Computed values

crystal; symmetry; system; functional; remark; result; experiment
Cd3Mn2Te5; R-3m; -; DFT (PBEsol); not the ground state; magnetic moment per atom 0.9 μB/atom; -
silver tetrafluoroaurate; I4/mcm; -; DFT (PBE); -; cell volume per atom 16 Å³ per atom; volume = 15.12 Å³/atom (diffraction)
Al1 B5 Sb6; P3m1; -; HSE06 hybrid DFT; -; calculated electronic band gap 0.0 eV; -
O4 Ti1 W1; P-6m2; -; PBE+D3(BJ); without LO-TO splitting; ω_max(Γ) 727 cm^-1; -
TaNb3O8; Pmmm; -1% biaxial strain in the (010) plane; DFT (PBE); -; "unit cell dimension a 2.886 Å; b 7.050 Å; lattice constant c 6.955 Å; ρ_calc 6.895 g cm⁻³; average nearest-neighbor distance ⟨d_NN⟩ 2.017 Å; minimum first-shell distance around O 1.991 Å"; -
S1 Se1 Sn1; P3m1; ε_biax = +1.2% in the (0001) plane; r2SCAN+D3(BJ); -; out-of-plane strain normal to (0001) -1.012 %; -
Ga1 In3 P4; P-43m; -1.2% uniaxial strain parallel to [110]; PBE+D3(BJ); -; "strain energy per atom 0.914 meV per atom; σ_uniaxial (tensile > 0) -1.157 GPa"; -
ZrTiO4; I-4m2; -; r2SCAN meta-GGA; -; calculated electronic band gap 2.6 eV; ZrTiO4 (alloy, Pbcn): band gap = 3.65 eV (diffuse reflectance at room temperature)
S2 Se3 Te1 Zn6; P3m1; strained +3% in shear between [0001] and [1-100]; PBE+D3(BJ)+U; -; effective mass of electrons 0.14 m₀; -
Ca1 Pd5; P6/mmm; ε_biax = +1.6% in the (0001) plane; r2SCAN meta-GGA; -; "density of electronic states g(E) within roughly 0.2 eV on either side of the Fermi level 0.840 states/eV per atom; strain energy per atom 5.426 meV per atom; mean in-plane stress σ_∥ (positive = tensile) 2.990 GPa"; -
AlInGa2O6; P-3m1; -; SevenNet-0+D3(BJ) (machine-learned potential); -; "elastic stiffness c44 91.51 GPa; Poisson's ratio ν_H in the Hill approximation 0.341; longitudinal sound velocity v_l (polycrystalline) 6.863 km/s; isotropic aggregate V_S 3.371 km/s; Debye temperature Θ_D from the average sound velocity 510.0 K"; -
TiRuO3; R3c; at 5 GPa; r2SCAN meta-GGA; -; calculated minimum vertical band gap 0.470 eV; -
thallium chloride; Fm-3m; +1.5% uniaxial strain parallel to [001]; PET-OMAD-S (machine-learned potential); -; cell volume per atom 32 Å³ per atom; unstrained TlCl (Pm-3m): volume = 29.68 Å³/atom (diffraction)
Al2B2N3P; P3m1; -; r2SCAN+D3(BJ); -; "unit cell dimension a 2.656 Å; lattice constant c 15.14 Å; ρ_calc 2.667 g cm⁻³; average nearest-neighbor distance ⟨d_NN⟩ 1.855 Å"; -
NiCuIn3; P3m1; -; DFT (PBE); -; ΔE_f -0.1 eV atom⁻¹; -
Ta2NbC3; C2/m; -; DFT (PBE); -; calculated electronic band gap 0.0 eV; -
Ge2 O8 Si1 Sn1; P-1; -; BLYP; -; calculated minimum vertical band gap 1.121 eV; -
rock salt zinc oxide; -; -; rev-vdW-DF2; -; "isotropic aggregate V_S 3.139 km/s; Debye temperature Θ_D from the average sound velocity 486.6 K"; ZnO (P63mc): transverse speed of sound = 2.86 km/s (298 K), Debye temperature = 414 K (calorimetric, T→0 limit from published cryogenic heat capacities)
B82 Ni2In; -; -; DFT (PBEsol); doubtful; density of electronic states g(E) within roughly 0.2 eV on either side of the Fermi level 0.653 states/eV per atom; -
Ge1 Si3; Pmn2_1; ε_biax = -1.5% in the (010) plane; SevenNet-l3i5 (machine-learned potential); -; "strain energy per atom 4.881 meV per atom; mean in-plane stress σ_∥ (positive = tensile) -2.479 GPa"; -
Ba2 O6 Sn1 Ti1; R-3m; at the lattice parameters of Pb2SnTiO6; HSEsol; -; calculated electronic band gap 4.4 eV; -
C6 Hf1 Nb3 Si2; P3m1; -; DFT (PBE); -; ΔE_f 0.0 eV atom⁻¹; -
Hf1 S4 V1; P-3m1; ε_biax = -3.6% in the (0001) plane; DFT-LDA; -; electron spin polarization in an energy window around E_F 4.32 %; -
Al1 In1 O4 Zn1; R3m; -; DFT (PBE); -; calculated minimum vertical band gap 1.769 eV; -
portlandite (CaH2O2); -; -; DFT-LDA; -; effective mass of electrons 0.46 m₀; -
lanthanum monotelluride; Fm-3m; at the lattice parameters of InTe; DFT (PBE); -; "average nearest-neighbor distance ⟨d_NN⟩ 3.132 Å; ⟨d_NN⟩ (La site, 6-fold coordination) 3.132 Å"; -
B5 In1 N3 P3; P3m1; -; DFT-LDA; -; cell volume per atom 10 Å³ per atom; -
tetragonal PbTiO3; P4mm; -3% biaxial strain in the (001) plane; DFT-LDA; -; cell volume per atom 13 Å³ per atom; unstrained PbTiO3 (P4mm): volume = 12.63 Å³/atom (diffraction)
molybdenum trioxide; Ama2; -; DFT-LDA; -; calculated minimum vertical band gap 3.148 eV; MoO3 (orthorhombic alpha-MoO3, Pnma): smallest direct gap = 3.2 eV (nanostructure, diffuse reflectance spectroscopy)
Be1 Cr1 S7 Sm3; P6_3; -; DFT (PBE); -; ΔE_f -1.9 eV atom⁻¹; -
Fe1 Mn3 Ni4; P4/mmm; ε_biax = -1% in the (001) plane; DFT (PBEsol); -; cell volume per atom 12 Å³ per atom; -
C7 Si5; P3m1; -; DFT-LDA; doubtful: it includes the strain energy of another functional's geometry; ΔE_f 0.4 eV atom⁻¹; -